Within r2SCAN, the (11-20) facet of LiNbO₂ (lithium niobite) (#160) (7.2 Å thick film) is found to have a surface energy per unit area of 2.43 J/m^2. A neutral Al vacancy (9-fold site) in Ta₅Al₃ (#69) (Al-rich case, periodic cell with 32 atoms) was studied in rev-vdW-DF2 (remark: doubtful: it includes the strain energy of another functional's geometry), where its E_f equals 2.51 eV. The (11-20) surface of CsCoF3 (P63/mmc) (12.5 Å film) was studied in PBEsol, where its DOS near EF (about ±0.2 eV) equals 1.057 states/eV per atom, its spin polarization near the Fermi level equals -100 % and its maximum local spin moment equals 2.612 μB. Ga₄NP₂As(11-20) (#156) (7.4 Å thick film) was studied in LDA, where its EA equals 4.32 eV. Within PBEsol, Ge at the In position (next to 1 As and 3 P) in In₂Ga₄PAs₅ (#156) (1 in every 8 substituted) is found to have a calculated HOMO-LUMO energy gap ΔEHL of 0.000 eV. Within HSE06, LaYSn₂ (#6) is found to have a calculated band gap of 0.00 eV. CsLiI2 (Immm) was studied in MGGAC (remark: doubtful), where its mh* (harmonic average over directions) equals 1.101 m₀. GaAl₄AsSb₄(11-20) (#160) (6.4 Å thick film) was studied in HSE06, where its calculated smallest direct gap equals 0.761 eV. The (001) surface of In2Al (C2/c) (11.1 Å film) was studied in HISS, where its E_vac − EF equals 4.04 eV. Within mBJ, Hg at the Ga position in WZ gallium monoarsenide (1 in every 18 substituted) is found to have a calculated largest energy gap near the Fermi level of 1.239 eV and a calculated HOMO-LUMO energy gap ΔEHL of 0.000 eV. Experiment gives GaAs (phase not stated) a band gap of 1.42 eV (approximate, undoped). Within LDA, a sheet of CdI2 (R-3m) (1 layer) is found to have a calculated smallest direct gap of 2.638 eV. As measured, CdI2 (P63mc) has a smallest direct gap of 3.8 eV (at an unstated temperature, by optical reflectivity, on a single crystal). La₂ZnPtO₆(11-20) (#148) (11.4 Å thick film) was studied in HSE06, where its average distance from each atom to its closest neighbor equals 2.060 angstrom, its height difference between the highest and lowest nuclei in the film equals 10.54 angstrom and its minimum nearest-neighbour distance equals 1.926 angstrom. The (100) surface of Ga3Al2P4Sb (Imm2) (7.9 Å film) was studied in BLYP, where its ionization potential (IP) equals 4.35 eV. Within HSE06, Ba4Bi2S (C2/m) is found to have a calculated largest energy gap near the Fermi level of 0.843 eV and a calculated HOMO-LUMO energy gap ΔEHL of 0.843 eV. Within r2SCAN, neutral antisite As on the P sublattice (site 4 of 6) in Ga₃AlP₃As (#25) (32 atoms/cell) is found to have a mean outward relaxation of the nearest neighbours around the defect of 0.056 angstrom and a max. displacement of host atoms of 0.060 angstrom. Ag₂TlAsS₄(001) (#23) (12.1 Å thick film) was studied in r2SCAN, where its EA equals 4.12 eV. Cu₂HgSnSeS₃ (#8) was studied in LAK (remark: doubtful: it includes the strain energy of another functional's geometry), where its formation energy from the elements equals -0.38 eV atom⁻¹. A neutral U vacancy in UIr₂Si₂ (#139) (30 atoms/cell) was studied in r2SCAN, where its DOS near EF (about ±0.4 eV) equals 0.458 states/eV per atom, its spin polarization near the Fermi level equals 5.41 %, its M_tot per cell equals 3.566 μB and its maximum local spin moment equals 2.350 μB. ordered ZrIn₀.₅Al₀.₅(110) (#47) (10.0 Å thick film) was studied in SG4, where its calculated band gap equals 0.00 eV. Within r2SCAN, ScPdSi(001) (#62) (7.5 Å thick film) is found to have a DOS near EF (about ±0.2 eV) of 0.781 states/eV per atom. ordered Hg₀.₂₅Zn₀.₇₅Se(11-20) (#156) (10.1 Å thick film) was studied in r2SCAN, where its ionization potential (IP) equals 5.75 eV. Within SevenNet-0 (machine-learned potential), neutral antisite Pt on the Co sublattice (next to 2 Co and 10 Pt) in Co₃Pt₁₃ (#38) (Co-rich case, periodic cell with 32 atoms) is found to have an E_f of 0.17 eV. Y₂Zn₆Ge₃(10-10) (#189) (12.9 Å thick film) was studied in SG4 (remark: doubtful: it includes the strain energy of another functional's geometry), where its surface energy per unit area equals 1.21 J/m^2. Within r2SCAN, BaLaNiO₄ (#63) is found to have a DOS near EF (about ±0.4 eV) of 0.155 states/eV per atom. A neutral native S interstitial in Cu₅Si₂S₇ (#5) (28 atoms/cell) was studied in PBEsol (remark: doubtful: it relaxed to a cell whose proportions differ from the given one's by over 8%), where its DOS near EF (about ±0.4 eV) equals 0.360 states/eV per atom. Within SevenNet-0 (machine-learned potential), C at the O position (site 1 of 2) in KSrNb₂O₆ (#65) (1 in every 18 substituted) is found to have a substitution energy E_sub of 5.27 eV. Ce at the Ba position in rock-salt baria (#225) (doped with 25% cerium) was studied in r2SCAN (remark: doubtful: the moment doesn't fit the electron count, so bands are partly filled on this k-mesh), where its M_tot per cell equals 1.645 μB and its maximum local spin moment equals 0.994 μB. Neutral antisite Br on the Hg sublattice in Ag₂HgBr₄ (silver tetrabromomercurate(II)) (#121) (35 atoms per supercell, pure elements as reference) was studied in r2SCAN, where its E_f equals 2.00 eV. A neutral P vacancy in BaPd₈P₂ (#12) (33 atoms per supercell, pure elements as reference) was studied in MACE-MPA-0 (machine-learned potential), where its E_f equals 2.55 eV. CaMgGa₂Al(100) (#119) (10.6 Å thick film) was studied in HSE06 (remark: doubtful: it includes the strain energy of another functional's geometry), where its surface energy per unit area equals 1.01 J/m^2. The (11-20) surface of TaTiSi2 (R-3m) (7.1 Å film) was studied in PBEsol, where its DOS near EF (about ±0.2 eV) equals 0.773 states/eV per atom. Within r2SCAN+SOC, VPdS2 (P-6m2) is found to have a DOS near EF (about ±0.2 eV) of 0.593 states/eV per atom and an average Fermi velocity of 2.967 10⁵ m/s.